Computed values

crystal	space group	lab value	method	cell volume per atom [Å³/atom]
Pd₄Ag₅	I4/mmm	-	PET-OMAD-S (machine-learned potential)	15.6
Mg₅LaY₂	I4/mmm	-	PBEsol	26.3
NaLiCO3	P63/mmc	NaLiCO3 (P1): volume = 10.78 Å³/atom (295 K, diffraction)	PBEsol	11.9
Ge₂Mg₂Se₂STe	Cm	-	r2SCAN	22.9
Ti4NiAg	P4/mmm	-	EAM (force field)	16.7
W₆SeS₃	Amm2	-	r2SCAN+rVV10	17.0
La₃Ni₄Si₂	C2/m	-	SevenNet-0 (machine-learned potential)	19.7
OsRuAl₄	Pmc2₁	-	r2SCAN	13.9
Co4Si3Ge	Cm	-	PET-OMat-S (machine-learned potential)	12.3
Y₂Cu₃AlGa	Cm	-	LDA	16.9
Zr4GaC	P4/mcc	-	r2SCAN	17.7
Mg3Zn2CdS3Se3	Cm	-	PBEsol	23.4